GGA-PBE gives the Mn-Sn compound Mn₃Sn (No. 194) a largest spin moment on one atom of 1.741 μB. Measurements on Mn3Sn (P63/mmc) find an ordered moment of 3 μB (for Mn, by neutron diffraction).

r2SCAN+rVV10 gives the (100) surface of TiVO4 (P-421m) (9.1 Å film) a largest spin moment on one atom of 1.165 μB.

GGA-PBEsol gives the (100) surface of K4IrO4 (I4/m) (15.6 Å film) a largest spin moment on one atom of 1.100 μB.

PBE+U predicts that Br₂CuH₄O₄Pb₂ (No. 99) has a largest spin moment on one atom of 0.704 μB.

GGA-PBE predicts that neutral V_{Si} in silicon(IV) oxide (No. 182) (36 atoms per supercell) (remark: doubtful) has a largest spin moment on one atom of 0.767 μB.

GGA-PBEsol predicts that Cr5Te5S3 (Cm) (remark: doubtful) has a largest spin moment on one atom of 2.602 μB.

GGA-PBE predicts that the L21 InMnNi₂ (110) surface (film 4.3 angstroms in thickness) (remark: doubtful: the result may have an error that comes from the set-up or the analysis) has a largest spin moment on one atom of 3.640 μB.

GGA-PBE gives Pt_{Ru} in bismuth ruthenium iron oxide Bi₂RuFeO₆ (No. 146) (1 out of 4) (remark: not the ground state) a largest spin moment on one atom of 3.440 μB.